First-principles data

Within PET-OMat-S (machine-learned potential), Ti6AlGa2N3 (space group #15) is found to have a Voigt–Reuss–Hill shear modulus of 81.51 GPa, an E_Hill of 204.4 GPa, a maximum phonon frequency at Γ (simulation cell) of 598.8 1/cm, an energy relative to the C2/m ordering with 67% unlike pairs of 0.002 meV per atom, a ν_H of 0.254 and a longitudinal sound velocity v_l (polycrystalline) of 6.912 km s⁻¹. Within GAM, KOsBr6 (space group #166) (under 1 GPa pressure) is found to have a magnetization M of 0.38 μB per atom. Within MS2, Nb6C3N (space group #146) is found to have a density of electronic states g(E) within roughly 0.2 eV on either side of the Fermi level of 0.523 states/eV per atom. Within GGA-PBEsol, Ti7Cr (space group #139) is found to have a ΔH_f of 0.10 eV atom⁻¹. Within HSE12s, Mg6STeSe4 (space group #12) is found to have a calculated band gap E_g of 2.22 eV. SnSc2Te4 (space group #119) was studied in vdW-DF-cx, where its mean atomic volume equals 30.7 Å^3/atom. Pb5CdSeTe5 (space group #156) (-0.8% biaxial strain parallel to (0001)) was studied in HSE06 hybrid DFT, where its effective mass of electrons equals 0.20 m₀. Mg2HgZn2Te5 (space group #119) was studied in GGA-PBEsol, where its a-axis length equals 4.445 Å, its cell parameter along the c axis equals 31.74 Å, its density equals 5.391 g/cm³ and its average nearest-neighbour interatomic distance equals 2.704 Å. Within r2SCAN meta-GGA, Fe3Al2Si (space group #164) is found to have a magnetization M of 0.18 μB per atom. Within GGA-PBEsol, BaAg2SnSe4 (space group #3) (remark: doubtful: the cells may differ in a second way, such as a distortion that only some of them made, so their differences needn't come from the stated change) is found to have a calculated band gap E_g of 0.00 eV. As measured, BaAg2SnSe4 (I222) has a band gap of 1.42 eV (298 K, diffuse reflectance). Within SevenNet-0 (machine-learned potential), EuAgSF (space group #129) is found to have a C44 of 16.62 GPa, a ν_H of 0.349, a longitudinal sound velocity v_l (polycrystalline) of 3.684 km s⁻¹, a v_t (polycrystal) of 1.774 km s⁻¹ and an elastic Debye temperature θ_D of 222.7 K. Within DFT-LDA, Zr6N (space group #162) ([11-20] axis strained uniaxially by -0.5%) is found to have a density of electronic states g(E) within roughly 0.2 eV on either side of the Fermi level of 0.949 states/eV per atom. lithium iron dioxide (space group #141) (+−+− spin arrangement) was studied in GGA-PBEsol (remark: doubtful), where its max. atomic spin moment m_s equals 2.589 μB and its relative energy ΔE (FM start = 0) equals 111.3 meV per Fe atom. Experiment gives LiFeO2 (tetragonal, I41/amd) an ordered moment of 4.5 μB (for Fe, 77 K). Within r2SCAN meta-GGA, Au8Ba2Bi3Sb (space group Pm) (remark: doubtful: it includes the strain energy of another functional's geometry) is found to have a ΔH_f of -0.30 eV atom⁻¹. NbCuNi (space group #28) was studied in DFT-LDA (remark: doubtful: it includes the strain energy of another functional's geometry), where its ΔH_f equals -0.04 eV atom⁻¹. Ag3PO4 (space group P-43n) (+0.75% biaxial strain in the (001) plane) was studied in r2SCAN meta-GGA, where its median ħω of optical transitions equals 8.249 eV, its energy difference ΔE with respect to the unstrained lattice equals 0.369 meV per atom and its average in-plane normal stress (+ tensile, − compressive) equals 0.728 GPa.